- trigonal Cs2LiTiCl6 (#164): HSE06 average volume per atom 28.9 Å³/atom
- Cr2Nb2C3 (C2/m): MACE-MPA-0 (machine-learned potential) average volume per atom 10.9 Å³/atom
- Sb2Se2Te (R-3m), at 1 GPa: optB88-vdW average volume per atom 28.8 Å³/atom [measured: Sb2Se2Te (R3m) at ambient pressure: volume = 28.79 Å³/atom (diffraction)]
- trigonal NiAg2Cu3Sn6 (#156): r²SCAN average volume per atom 19.7 Å³/atom
- orthorhombic Sc5Sb4Te (#71): MACE-MPA-0 (machine-learned potential) average volume per atom 25.6 Å³/atom
- tetragonal CuAuAl2Se4 (#82): HSE06 average volume per atom 23.0 Å³/atom
- monoclinic YAgGa (#12): r²SCAN average volume per atom 21.0 Å³/atom
- orthorhombic PtPd (#59): LDA average volume per atom 14.4 Å³/atom
- rhombohedral Rb2InBiBr6 (#146): HSE06 average volume per atom 41.4 Å³/atom
- monoclinic C2N2O6Se2 (#15): r2SCAN+D3(BJ) average volume per atom 13.8 Å³/atom
- orthorhombic Co2Pt2NiAl5 (#38), uniaxially strained by +2.4% along [010]: MACE-MPA-0 (machine-learned potential) average volume per atom 13.1 Å³/atom
- BaSr3SeTe3 (Amm2), -1% biaxial strain in the (010) plane: PBEsol average volume per atom 35.3 Å³/atom
- monoclinic Sr2GeS4 (#11): MACE-MPA-0 (machine-learned potential) average volume per atom 26.1 Å³/atom
- Ti2Au3 (Cmcm): PBEsol average volume per atom 16.6 Å³/atom
- orthorhombic Ta2Zn (#69), uniaxially strained by +2% along [010]: r²SCAN average volume per atom 17.0 Å³/atom
- monoclinic K2Al2S3Te (#5): PET-OMat-S (machine-learned potential) average volume per atom 29.0 Å³/atom